Simulation summary

- Sc4SbS3 (Pmm2): HSE06 E_f -1.71 eV/atom
- trigonal SnTaVS6 (#162): rev-vdW-DF2 (remark: not the ground state) density 4.890 g/cc, average nearest-neighbor distance 2.454 Å, cell parameter a 6.209 Å, length of lattice vector c 11.04 Å
- orthorhombic Au2HgSiS2Se2 (#42): HSE06 volume per atom 23.7 Å^3/atom
- BeHg3Se2Te2 (Pmm2): r2SCAN (remark: doubtful: two programs disagree under PBEsol) k at 589 nm 0.889
- Ti5Cr3C2N2 (C2): HSE06 (remark: doubtful) theoretical E_gap 0.00 eV
- zincblende InP (#216), +2.25% shear strain between [001] and [110]: optB86b-vdW theoretical lowest direct band-gap energy E_dir 0.387 eV; vs lab value: unstrained InP (sphalerite, F-43m): band gap = 1.35 eV (at Γ)
- orthorhombic CrWB8 (#31), at 8 GPa: revTPSS electronic density of states near the Fermi level (within about 0.4 eV) 0.110 states/eV per atom
- V4C3 (R-3m): r2SCAN B0 272 GPa
- tetragonal La3Pt2N3P2 (#139): HSE06 volume per atom 17.0 Å^3/atom
- high-pressure clinoenstatite (MgSiO3) (#15): HSE06 cell parameter a 9.413 Å, b-axis lattice constant 8.840 Å, length of lattice vector c 5.001 Å, density 3.287 g/cc, average nearest-neighbor distance 1.696 Å, β angle of the conventional unit cell 102.8 deg; vs lab value: MgSiO3 (phase not stated): density = 3.192 g/cm³ (298 K, monoclinic crystals)
- W2MoS4Te2 (Cm), +2% uniaxial strain along [010], other dimensions held: HSE06+D3(BJ) theoretical lowest direct band-gap energy E_dir 1.825 eV
- tetragonal TiNb7 (#123): r2SCAN volume per atom 17.9 Å^3/atom
- monoclinic La4TiAsTe2 (#10): r²SCAN+rVV10 electronic density of states near the Fermi level (within about 0.2 eV) 0.532 states/eV per atom, DOS spin polarization near EF -7.89 %, largest local spin magnetic moment μ_spin 2.559 μ_B
- SnSi6C3Ge4 (Cm): PET-OMat-S (machine-learned potential) (remark: without LO-TO splitting) highest phonon wavenumber at q = 0 (without LO–TO splitting) 758 cm⁻¹
- cubic KAcCl4 (#227): MACE-MPA-0 (machine-learned potential) volume per atom 32.6 Å^3/atom
- Cu2WS5 (C2/m): r2SCAN electronic density of states near the Fermi level (within about 0.4 eV) 0.439 states/eV per atom
- cubic Mn3IrN (#221): PBEsol (remark: not the ground state; doubtful) volume per atom 10.3 Å^3/atom; vs lab value: volume = 11.98 Å³/atom (diffraction)
- trigonal SiSe2 (#164), -2% uniaxial strain along [11-20]: SCAN0 theoretical lowest direct band-gap energy E_dir 2.843 eV
- V3Mn3Ge2 (Pmm2): MACE-MPA-0 (machine-learned potential) G_Hill 67.20 GPa, Hill Young's modulus EH 171.1 GPa, Poisson's ratio (Hill) 0.273, polycrystalline P-wave velocity 5.337 km s⁻¹, shear sound speed (polycrystalline) 2.981 km s⁻¹, ΘD (elastic) 423.4 K
- cubic CaH2 (#225): PET-MAD-S 1.6 (machine-learned potential) volume per atom 13.0 Å^3/atom; vs lab value: CaH2 (Pnma): volume = 12.23 Å³/atom (293 K, diffraction)
- alpha-CF4 (#15), at 0.5 GPa: PET-OMAD-S+D3(BJ) (machine-learned potential) volume per atom 13.1 Å^3/atom; vs lab value: CF4 (C2/c) at ambient pressure: volume = 13.32 Å³/atom (diffraction)
- cubic Y2V2O7 (#227), at 3 GPa: MACE-MPA-0 (machine-learned potential) volume per atom 11.6 Å^3/atom
- tetragonal SrTiO3 (#87), -2% biaxial strain in the (001) plane: PBEsol conduction-band effective mass 1.81 m₀; vs lab value: SrTiO3 (Pm-3m): electron mass = 1.5 mₑ (a cyclotron mass, at a low temperature, by quantum oscillations, on electron-doped single crystals)
- trigonal K2TiN2 (#164), -2.4% biaxial strain in the (0001) plane: PBEsol volume per atom 17.2 Å^3/atom